CaMgZn2Al (space group I-4m2, #119) was studied in SOGGA (remark: without LO-TO splitting), where its highest zone-center phonon equals 282 cm-1.

Cd2GeSiAs4 (space group I-42m, #121) was studied in DFT-LDA, where its volume equals 24.0 Å³/atom.

Within MACE-MPA-0 (machine-learned potential), NiMoF6 (space group R-3, #148) is found to have a volume of 14.3 Å³/atom.

Within HISS+SOC, SrLiAs (space group P-6m2, #187) is found to have a bulk modulus of 42 GPa.

Within DFT-LDA, Pb4SSe2Te (space group Cmmm) is found to have a formation energy of -0.57 eV/atom.

Within r2SCAN meta-GGA, Zr2PtPd (space group Cmmm, #65) is found to have a density of 10.87 g/cm³, a mean distance to the nearest neighbour of 2.903 Å, a lattice constant a of 5.944 Å, a lattice constant b of 7.077 Å, a lattice constant c of 3.514 Å and a mean distance from the Zr site to its 12 nearest neighbours of 3.016 Å.

Within WC, TaNbWMo (space group I4/mmm, #139) is found to have a density of states within about 0.4 eV of the Fermi level of 0.725 states/eV per atom.

PtNi2Al3 (space group P4/mmm, #123) was studied in PET-OMat-S (machine-learned potential), where its volume equals 12.9 Å³/atom.

MgAu2SnTe4 (space group I-4, #82) was studied in DFT (PBEsol), where its density equals 6.741 g/cm³, its mean distance to the nearest neighbour equals 2.730 Å, its lattice constant a equals 6.358 Å, its lattice constant c equals 12.77 Å and its mean distance from the Au site to its 4 nearest neighbours equals 2.710 Å.

Ru2NiAl3 (space group P-3m1) (+3% biaxial strain in the (0001) plane) was studied in r2SCAN meta-GGA, where its strain normal to the (0001) plane equals -1.468 %.

Ca3CoC4 (space group C2/m) (-0.5% biaxial strain in the (100) plane) was studied in r2SCAN meta-GGA, where its density of states within about 0.2 eV of the Fermi level equals 0.306 states/eV per atom, its energy relative to the unstrained cell equals 0.192 meV/atom and its mean in-plane stress, positive in tension equals -0.434 GPa.

Within PET-OMat-S (machine-learned potential), TaTi2C3 (space group P4/nmm, #129) is found to have a volume of 10.6 Å³/atom.

Within PET-OMAD-S (machine-learned potential), RuB (space group P-6m2) (+1.2% biaxial strain in the (11-20) plane) (remark: without LO-TO splitting) is found to have a highest zone-center phonon of 549 cm-1.

HgBe3STe3 (space group Amm2, #38) was studied in HSEsol, where its calculated band gap equals 1.44 eV.

Within RPA@PBEsol, RuSi2 (space group Fm-3m, #225) (remark: doubtful: it includes the strain energy of another functional's geometry) is found to have a formation energy of -0.14 eV/atom. Experimentally, RuSi2 (phase not stated) has a formation enthalpy of -16 kcal/mol (298 K).

Within HSE06 hybrid DFT, Zr4CdAg (space group P4/mmm, #123) is found to have a density of states within about 0.2 eV of the Fermi level of 0.551 states/eV per atom.

alpha-Al4SiC4 (+3% uniaxial deformation along [1-100], cell otherwise fixed) was studied in PET-OMat-S+D3(BJ) (machine-learned potential), where its lowest optical phonon at the zone centre (negative if imaginary) equals 80.39 cm⁻¹.

Within HSE06 hybrid DFT, Au3O2 (space group R-3m, #166) is found to have a calculated band gap of 0.00 eV.

Tl2VF6 (space group Fm-3m) (-0.8% uniaxial strain along [111]) was studied in DFT (PBEsol), where its spin polarisation near the Fermi level equals 100 %, its largest spin moment on one atom equals 0.833 μB, its energy relative to the unstrained cell equals 0.051 meV/atom and its uniaxial stress, positive in tension equals -0.126 GPa.

ThSi2-type YSi2 (+1% isotropic strain within the (001) plane) was studied in SCAN, where its density of states within about 0.2 eV of the Fermi level equals 0.435 states/eV per atom.

LaOs2Al2B (space group P4/mmm, #123) was studied in DFT (PBEsol), where its lattice constant a equals 4.208 Å, its lattice constant c equals 5.605 Å, its density equals 9.775 g/cm³ and its mean distance to the nearest neighbour equals 2.371 Å. In the lab, LaOs2Al2B (P4/mmm) shows a = 4.207, c = 5.634 Å (single crystal).

GaAl2BP4 (space group R3m, #160) was studied in rev-vdW-DF2, where its calculated smallest direct gap equals 0.973 eV.

Within r2SCAN+D3(BJ), Cu3Si (space group Pm-3m) (on the lattice of Cu3Ge) is found to have a density of states within about 0.2 eV of the Fermi level of 0.287 states/eV per atom and a mean Fermi velocity of 10.03 10⁵ m/s.

Lu2NiZn (space group Fm-3m, #225) was studied in SOGGA, where its elastic Debye temperature equals 253.6 K.